PET-OMAD-S (machine-learned potential) gives SrRh2As2 (space group P21/c) a volume of 19.4 Å3/atom.

rVV10 gives Sc2Sb2Se3S3 (space group Pm) a volume of 25.6 Å3/atom.

r²SCAN gives Ca3Pd2 (space group P4/mbm) a volume of 25.2 Å3/atom.

MACE-MPA-0 (machine-learned potential) gives Sc3RhCo2 (space group P4/mmm) a volume of 15.8 Å3/atom.

r2SCAN-L gives SrPbH6 (space group R-3) a volume of 11.7 Å3/atom.

PET-OMat-S+D3(BJ) (machine-learned potential) gives K2AlGaSe4 (space group C2) a volume of 28.7 Å3/atom.

GGA-PBEsol predicts that MgCd3Te3Se (space group R3m) has a volume of 32.3 Å3/atom.

r2SCAN+D3(BJ) predicts that Hg5SeTe4 (space group I-4) has a volume of 33.6 Å3/atom.

r²SCAN predicts that AgInHfS3 (space group Cmcm) has a volume of 23.2 Å3/atom.

HSE predicts that RbLi2F3 (space group I4/mmm) has a volume of 12.4 Å3/atom.

HSE gives VWCo2Ge2 (space group Pmn21) a volume of 12.7 Å3/atom.

SevenNet-l3i5 (machine-learned potential) predicts that PbZrO3 (space group R-3) has a volume of 17.5 Å3/atom. As measured, PbZrO3 (Pbam) has a volume of 14.25 Å³/atom (300 K, diffraction).

MACE-MPA-0 (machine-learned potential) predicts that ZrTi3N2 (space group Amm2) has a volume of 13.3 Å3/atom.

r²SCAN predicts that TaNb3Ir5 (space group Imm2) has a volume of 15.8 Å3/atom.

GGA-PBEsol gives Ba2TmCu3O6 (space group P4/mmm) a volume of 14.3 Å3/atom.

r²SCAN predicts that GaF3 (space group R-3m) (remark: doubtful: two programs disagree under PBEsol) has a volume of 13.4 Å3/atom. When GaF3 (R-3c) is measured, the volume is 11.77 Å³/atom (293 K, diffraction).

GGA-PBEsol gives HfTiO4 (space group I41md) a volume of 11.4 Å3/atom.

r²SCAN predicts that Sc4ZrTi3Co8 (space group Pm-3m) (remark: doubtful) has a volume of 14.8 Å3/atom.

r²SCAN gives AuSnBi (space group R3) a volume of 27.0 Å3/atom.

GGA-PBEsol gives Y8C2BiSb3 (space group Amm2) a volume of 25.1 Å3/atom.

GGA-PBEsol gives LaCrS3 (space group Pnma) a volume of 18.9 Å3/atom.

TM gives La3Al2Tl2Sn2 (space group Cm) a volume of 27.3 Å3/atom.

GGA-PBEsol predicts that Pb4SnSSe4 (space group I4/m) has a volume of 27.4 Å3/atom.

AM05 predicts that La2Sc2BiSb (space group I4mm) has a volume of 28.7 Å3/atom.

PET-OMat-S (machine-learned potential) gives In6SeS (space group P2/m) a volume of 27.2 Å3/atom.

PET-OMat-S (machine-learned potential) gives Co2Pt (space group I41/amd) a volume of 12.6 Å3/atom.

GFN1-xTB (tight binding) gives Pb6SSe5 (space group C2/m) a volume of 25.5 Å3/atom.

MACE-MPA-0 (machine-learned potential) predicts that CaCo4As2 (space group P42/mnm) has a volume of 14.0 Å3/atom.

r²SCAN gives Ag2InBSe4 (space group I-4) a volume of 23.5 Å3/atom.

r2SCAN+rVV10 predicts that Nb2Ni3Al (space group P63/mmc) has a volume of 13.2 Å3/atom.

PET-OMat-S (machine-learned potential) predicts that SrNi2Si (space group Pmmn) has a volume of 18.6 Å3/atom.

HSE predicts that Sc4As2PSe (space group P4/mmm) has a volume of 19.8 Å3/atom.